Computed values

r²SCAN gives L12 FePd3 ((110) in-plane biaxial strain of +3%) a density of 10.43 g/cm³, a mean distance to the nearest neighbour of 2.672 Å, a shortest distance from Pd to its first shell of neighbours of 2.672 Å, a longest distance from Pd to its first shell of neighbours of 2.811 Å and a strain normal to the (110) plane of -2.134 %.
MACE-MPA-0 (machine-learned potential) predicts that In2BNP2 in Cm (-1.5% uniaxial strain along [001]) (remark: without LO-TO splitting) has a highest zone-center phonon of 656 cm⁻¹.
HSE predicts that W2Al in P63/mmc has a formation energy of 0.33 eV per atom.
HISS predicts that orthorhombic Ti6NbMo2Ni3 intermetallic in Cmmm, No. 65 has a density of states within about 0.4 eV of the Fermi level of 0.674 states/eV per atom.
GGA-PBEsol predicts that Ruddlesden-Popper barium orthostannate in I4/mmm, No. 139 has a volume of 16.3 Å³ per atom. In experiments on it, the volume is 16.17 Å³/atom (diffraction).
SCAN gives tetragonal lanthanum titanium zinc germanide LaTiZnGe2 in I-4m2, No. 119 (remark: doubtful: it includes the strain energy of another functional's geometry) a formation energy of -0.68 eV per atom.
r²SCAN+SOC predicts that rhombohedral CaZrBi2 intermetallic in R-3m, No. 166 (-2.4% strain applied along the [1-100] axis) has a density of states within about 0.2 eV of the Fermi level of 0.268 states/eV per atom and a mean Fermi velocity of 5.244 10⁵ m/s.
LDA predicts that MoCu in P21/m (on the lattice of MoAg) has a density of states within about 0.2 eV of the Fermi level of 0.614 states/eV per atom.
BEEF-vdW gives MgHfRuPt in F-43m a formation energy of -0.75 eV per atom.
GGA-PBEsol gives monoclinic Rb6Cl2I3Br in C2, No. 5 a formation energy of -1.78 eV per atom.
PET-MAD-S 1.6 (machine-learned potential) gives Mo2RhAl9 in P312 a shear modulus (Hill average) of 73.11 GPa, a Young's modulus (Hill average) of 182.2 GPa, an elastic constant C11 of 190.2 GPa, an elastic constant C12 of 79.13 GPa, an elastic constant C13 of 70.13 GPa and an elastic constant C33 of 264.1 GPa.
PET-OMat-S (machine-learned potential) predicts that orthorhombic Al4PAsSb2 in Pmm2, No. 25 has a shear modulus (Hill average) of 33.19 GPa, a Young's modulus (Hill average) of 84.00 GPa, a Poisson's ratio (Hill average) of 0.266, a Vickers hardness (empirical estimate) of 5.011 GPa, a longitudinal speed of sound in a polycrystal of 5.331 km/s and a transverse speed of sound in a polycrystal of 3.012 km/s.
r²SCAN+D3(BJ)-ATM gives tetragonal Lu2VAsO8 in I-4m2, No. 119 a volume of 12.6 Å³ per atom.
GGA-PBEsol gives Pb2MgS2Se in P-3m1 a shear modulus (Hill average) of 30.78 GPa, a Young's modulus (Hill average) of 79.27 GPa, an elastic constant C11 of 94.12 GPa, an elastic constant C12 of 41.49 GPa and an elastic constant C13 of 47.77 GPa.
r²SCAN gives orthorhombic CdHgZn4S2Te4 in C222, No. 21 a hole mass (harmonic mean over directions) of 0.212 m_e, a highest zone-centre vibration of the computed cell of 254.3 cm⁻¹ and an energy of mixing from CdZn2STe2 and HgZn2STe2 in the I-4m2 structure of -0.005 meV/atom.
r²SCAN predicts that tetragonal rubidium potassium lithium sulfide RbKLi2S2 in P4mm, No. 99 has a lattice constant a of 4.357 Å, a lattice constant c of 7.145 Å, a density of 2.480 g/cm³ and a mean distance to the nearest neighbour of 2.769 Å.
GGA-PBEsol gives Zr2VMn in R-3m (on the lattice of Zr2VW) a density of states within about 0.4 eV of the Fermi level of 1.321 states/eV per atom, a highest zone-centre vibration of the computed cell of 194.6 cm⁻¹ and a largest spin moment on one atom of 2.102 μB.
BEEF-vdW gives cubic barium titanium iron oxide Ba2TiFeO6 in Fm-3m, No. 225 a computed band gap of 0.00 eV.
HSE gives ZrTiNi2Ge4 in P4mm (at 20 GPa) a volume of 13.5 Å³ per atom.
LDA predicts that trigonal Pb2SnSTe2 in P3m1, No. 156 has a formation energy of -0.40 eV per atom.
r²SCAN gives trigonal lithium ruthenium fluoride LiRuF6 in P312, No. 149 a computed band gap of 1.85 eV.
PBE0-1/3 predicts that Sr4S3Se in P4/mmm (at 0.5 GPa) has a computed band gap of 4.50 eV.
PET-OMat-S (machine-learned potential) predicts that PtIr2Cu in P4/mmm has an elastic constant C44 of 141.3 GPa, a Poisson's ratio (Hill average) of 0.308, a longitudinal speed of sound in a polycrystal of 4.533 km/s, a transverse speed of sound in a polycrystal of 2.389 km/s and an elastic Debye temperature of 328.6 K.
MACE-MPA-0 (machine-learned potential) gives BaBe2As2 in I4/mmm a bulk modulus of 71 GPa.